When monoclinic hafnium(IV) oxide (space group P2_1/c, monoclinic) is calculated with r²SCAN+rVV10, the ΔH_f is -3.86 eV per atom. In experiments on it, the formation enthalpy is -1144.7 kJ/mol (monoclinic, 298 K).
When BaMg2Se3 (space group Cc) is calculated with DFT-PBEsol, the volumetric mass density is 4.08 g/cm^3.
When Li2ThF6 (space group Fm-3m) is calculated with DFT-HSE06, the calculated band gap is 7.61 eV.
When Mg2PdAg (space group Fm-3m, cubic) is calculated with DFT-PBE, the mean atomic volume is 17.3 Å³/atom.
When YIn2 (space group Cmmm, orthorhombic) is calculated with DFT-r2SCAN, the mean atomic volume is 25.4 Å³/atom.
When BaZrTeO6 (space group P312, trigonal) is calculated with DFT-r2SCAN, the volumetric mass density is 5.15 g/cm^3, the energy relative to the most stable decomposition products is 14 meV per atom and the cohesion energy is 5.54 eV per atom.
We ran DFT-r2SCAN on HfCrB4 (space group Cmmm, orthorhombic) and found that its volumetric mass density is 8.54 g/cm^3, its energy relative to the most stable decomposition products is 22 meV per atom, its cohesion energy is 6.46 eV per atom and its D(E_F) is 0.24 per eV per atom.
When CsTc2As2 (space group I4/mmm) is calculated with DFT-r2SCAN, the ΔH_f is -0.37 eV per atom.
When Li2BeCl4 (space group Pmn2_1, orthorhombic) is calculated with DFT-r2SCAN (remark: without LO-TO splitting), the ω_max(Γ) is 565 cm⁻¹.
We ran DFT-r2SCAN on ScRhH2 (space group P4/mmm, tetragonal) and found that its mean atomic volume is 9.8 Å³/atom.
We ran DFT-PBE on La2RuIn (space group P4/mmm, tetragonal) and found that its ΔH_f is -0.31 eV per atom.
We ran DFT-r2SCAN on InAlTeO6 (space group P312, trigonal) and found that its volumetric mass density is 6.10 g/cm^3, its energy relative to the most stable decomposition products is 13 meV per atom and its cohesion energy is 4.78 eV per atom.
When CsRhGe (space group P4/nmm) is calculated with r²SCAN+rVV10, the magnetization M is 0.00 Bohr magnetons per atom.
We ran DFT-r2SCAN on Rb2Li2ZrTe4 (space group Ibam, orthorhombic) and found that its magnetization M is 0.00 Bohr magnetons per atom.
When LiOH·H2O (space group C2/m, monoclinic) is calculated with r²SCAN+D4, the magnetization M is 0.00 Bohr magnetons per atom.
We ran DFT-r2SCAN on K2Zn2AlAs3 (space group P6_3mc, hexagonal) and found that its maximum phonon frequency ω_max at the Gamma point (no NAC) is 356 cm⁻¹.
We ran DFT-PBEsol on α-ditantalum carbide (space group P-3m1, trigonal) and found that its PBEsol temperature derivative of pressure at constant volume and 300 K is 3.41 MPa/K and its absolute value of the average CLTE at 300 K, calculated with PBEsol is 4.2 ppm/K.
We ran DFT-r2SCAN on CaPtH3 (space group Pm-3m, cubic) and found that its phonon-limited resistivity at 300 K along the most conductive direction (r2SCAN) is 5.52 micro-ohm cm, its r2SCAN electrical resistivity anisotropy ratio (max/min) is 1, its phonon-limited resistivity at 77 K from the Ziman formula (r2SCAN) is 0.32 micro-ohm cm, its phonon-limited (1/ρ)(dρ/dT) at T = 300 K is 0.69 % per K, its r2SCAN Drude scattering time τ at 300 K is 19.7 fs and its plasma energy ħω_p (r2SCAN) is 6.71 eV.
When CsLaW2O8 (space group R-3) is calculated with DFT-r2SCAN, the calculated band gap is 4.96 eV.
We ran r²SCAN+D4 on GaOF (space group Pnma, orthorhombic) and found that its calculated band gap is 3.85 eV.
We ran Boltzmann equation in PET-MAD, on a structure that the potential relaxed and DFT didn't on TlLaTe4 (space group P4/n, tetragonal) (temperature: 300) and found that its mean lattice thermal conductivity κ_L at 300 K (BTE, machine learning potential) is 0.48 W/mK, its largest eigenvalue of the κ_l tensor at 300 K (MLIP + BTE) is 0.60 W/mK, its κ_L along the lowest-κ direction at 300 K (MLIP, BTE) is 0.24 W/mK, its κ_L,max/κ_L,min at 300 K (MLIP, BTE) is 2.55, its direction-averaged LTC in the isotopically pure limit at 300 K (MLP-based phonon BTE) is 0.48 W/mK and its average phonon linewidth-to-frequency ratio at 300 K from the Boltzmann transport equation with a machine-learned interatomic potential is 4.3 %.
We ran r²SCAN+rVV10 on lithium borofluoride (space group P6_3, hexagonal) and found that its frequency of the softest optical mode at the Brillouin-zone center is -23 cm⁻¹ and its frequency of the highest optical mode at the Γ point (LO–TO splitting included) is 1161 cm⁻¹.
When ilmenite AgSbO3 (space group R-3) is calculated with DFT-HSE06, the calculated lowest direct bandgap is 1.98 eV, the volumetric mass density is 6.59 g/cm^3 and the energy relative to the most stable decomposition products is 13 meV per atom. When AgSbO3 (Fd-3m) is measured, the band gap is 2.3 eV (powder, spectroscopic ellipsometry).
When Sc2Cd6SnC (space group R3m) is calculated with DFT-r2SCAN, the ΔH_f is -0.23 eV per atom.